First-principles data

Crystal, Symmetry, Case, Functional, Remark, Result, observed
rocksalt titanium mononitride, No. 225, biaxially strained by -0.75% in the (110) plane, DFT-PBE, -, ρ 5.414 g/cm3; avg. NN distance rNN 2.109 Å; minimum first-shell distance around N 2.109 Å; d_max from N to its first coordination shell 2.121 Å; ε⊥ (normal to the (110) plane) 0.444 %, "unstrained TiN (cubic, Fm-3m): density 5.39 g/cm³ (298 K, from lattice constants)"
Na2InCrO4, C2/m, +1.5% biaxial strain in the (001) plane, DFT-r2SCAN, -, calculated band gap Eg 2.35 eV, -
Zn3MgO4, No. 38, uniaxial strain ε = +2% along [100], DFT-PBEsol, -, harmonic mean of the directional hole effective masses 0.659 mₑ; strain energy 1.772 meV per atom; uniaxial stress (tension positive) 2.396 GPa, -
B1 aluminum nitride, -, -, DFT (LDA), without LO-TO splitting, maximum zone-center phonon frequency (no LO-TO splitting) 484 cm-1, "AlN (F-43m): highest zone-centre phonon 646 cm⁻¹ (film, infrared spectroscopic ellipsometry)"
Pd2YSb2, No. 129, -, DFT-PBE, -, DOS within ~0.2 eV of EF 0.509 states/eV per atom, -
SnGeSe4, P21/c, +0.8% uniaxial strain along [010], DFT-PBEsol, -, V/N 25.9 Å^3/atom, -
nickeline (NiAs), P63/mmc, at 7.5 GPa, PET-OMat-S (machine-learned potential), -, softest optical mode frequency at q = 0 (negative if unstable) 143.8 cm-1, -
CoIr3, No. 65, "under biaxial strain of +2.25% in the (001) plane, other dimensions fixed", PET-OMat-S (machine-learned potential), -, strain energy 25.01 meV per atom; mean biaxial stress (tension positive) 12.61 GPa, -
Sn8Pb2Se5Te5, No. 8, biaxially strained by -1.6% in the (001) plane, DFT-r2SCAN, -, V/N 30.5 Å^3/atom, -
Sn3Na, No. 221, -, MACE-MPA-0 (machine-learned potential), -, enthalpy of formation -0.11 eV per atom, -
half-Heusler BiCuMg, -, -, PBEsol+SOC, without LO-TO splitting, maximum zone-center phonon frequency (no LO-TO splitting) 193 cm-1, -
LuBiAl2O6, Fm-3m, -, DFT-PBE, -, softest optical mode frequency at q = 0 (negative if unstable) -289.2 cm-1, -
In2TeSe, -, "nanosheet, ε_biax = +1.5% in plane", DFT-PBEsol, doubtful, ionization energy 5.49 eV, -
Sc2Pb3O5F2, No. 139, -, DFT-PBEsol, -, ρ 7.762 g/cm3; avg. NN distance rNN 2.211 Å; a-axis lattice constant 4.088 Å; unit-cell parameter c 21.24 Å; mean Sc-site bond distance (CN = 6) 2.069 Å, -
In2TeS, No. 166, external pressure of 1.5 GPa, rSCAN, -, calculated band gap Eg 0.00 eV, -
Ga2AlIn3Se6, -, "nanosheet, ε_biax = +2.4% in plane", DFT-PBEsol, -, CBM effective mass 0.17 mₑ, -
SnZnPAs, No. 24, biaxially strained by -2% in the (001) plane, DFT-PBE, -, d_max from As to its first coordination shell 2.625 Å; ε⊥ (normal to the (001) plane) 1.867 %, -
Cd7S5Se2, R3m, -, MACE-MPA-0 (machine-learned potential), -, enthalpy of formation -0.64 eV per atom, -
SnPtS4, Imma, +4.5% shear strain between [100] and [010], DFT-PBEsol, -, calculated band gap Eg 0.65 eV, -
TaVSi2, R-3m, -, DFT-PBEsol, -, N(EF) 0.772 states/eV per atom; Fermi velocity averaged over the Fermi surface 4.285 10⁵ m/s, -
3C-silicon carbide, -, -, PBEsol+D3, -, V/N 10.4 Å^3/atom, volume 10.35 Å³/atom (diffraction)
rutile-type silicon dioxide, -, -, DFT-PBE, -, bulk modulus 270 GPa, "bulk modulus 306 GPa (stishovite, isothermal)"
h-boron nitride, No. 194, -, DFT (LDA), -, V/N 8.8 Å^3/atom, volume 9.04 Å³/atom (diffraction)
Ga4PN3, No. 215, -, DFT-r2SCAN, doubtful: the gap is so narrow that the bands may be crossed or inverted, calculated smallest direct gap 0.129 eV, -
AlGaSc2O6, No. 187, biaxially strained by -3.6% in the (0001) plane, PW91, -, CBM effective mass 0.58 mₑ, -
V2CdSe4, No. 227, -, WC, -, total magnetic moment per atom 0.57 μB per atom, -
κ-aluminum oxide, -, "under biaxial strain of +2.4% in the (010) plane, other dimensions fixed", DFT-PBE, -, strain energy 14.05 meV per atom; mean biaxial stress (tension positive) 9.915 GPa, -
SnGeSi6, No. 160, external pressure of 2 GPa, GFN1-xTB (tight binding), -, V/N 22.7 Å^3/atom, -
Ir3Pt, Pm-3m, -, MACE-MPA-0 (machine-learned potential), -, bulk modulus 376 GPa, -
CuAu2Co, No. 12, external pressure of 12 GPa, DFT-PBEsol, -, d_max from Co to its first coordination shell 2.748 Å; volume change -5.711 %, -
hexagonal GaInO3, No. 194, -, DFT-HSE06, -, calculated smallest direct gap 3.479 eV, "GaInO3 (β-Ga2O3 type, C2/m): band gap 3.3 eV (approximate)"
ScLuSi2O7, No. 5, uniaxial strain ε = -1.5% along [100], DFT-PBE, -, strain energy 2.012 meV per atom; uniaxial stress (tension positive) -3.339 GPa, -